Calculated properties

- Cr2P5O16 (space group P2/c): r²SCAN volume 13 Å³ per atom
- TiMo2AlC2 (space group P6_3/mmc): r²SCAN volume 12 Å³ per atom
- Sb1−xBix (x = 0.5) (space group R-3m), statistically disordered mixed crystal: r2SCAN+rVV10 volume 33 Å³ per atom
- PdTeSe4 (space group C2/m): r2SCAN+rVV10 volume 25 Å³ per atom
- UHTeBr (space group R3m): r2SCAN+rVV10 volume 24 Å³ per atom
- Ni3Si0.5Fe0.5 (space group Pm-3m), statistically disordered mixed crystal: r²SCAN volume 11 Å³ per atom
- TlAuSe6 (space group P-1): r2SCAN+rVV10 volume 28 Å³ per atom
- palladium triphosphide (space group Im-3): r²SCAN volume 17 Å³ per atom
- CuAlxSc1−xO2 (x = 0.633) (space group R-3m), statistically disordered mixed crystal: r²SCAN volume 11 Å³ per atom
- Mg2MnBr6 (space group P-31m): r2SCAN+U+rVV10 volume 27 Å³ per atom
- Sr(GdxY1−x)2O4 (x = 0.875) (space group Pnma), statistically disordered mixed crystal: r²SCAN volume 15 Å³ per atom
- SrxBa1−xO2 (x = 0.886) (space group I4/mmm), statistically disordered mixed crystal: r²SCAN (remark: The cell didn't keep the structure that is given, since the atoms of one kind of site moved 0.15 Å together, so its values are those of a distorted form) volume 15 Å³ per atom
- karrooite (magnesium dititanate): r²SCAN volume 11 Å³ per atom [experimental value: volume = 11.37 Å³/atom (diffraction)]
- Ir0.25Rh0.75O2 (space group P42/mnm), random alloy: r²SCAN volume 10 Å³ per atom
- Hf0.625Sn0.375O2 (space group Pbcn), random alloy: r²SCAN volume 12 Å³ per atom
- TiCu3 (space group Pmmn): r²SCAN volume 13 Å³ per atom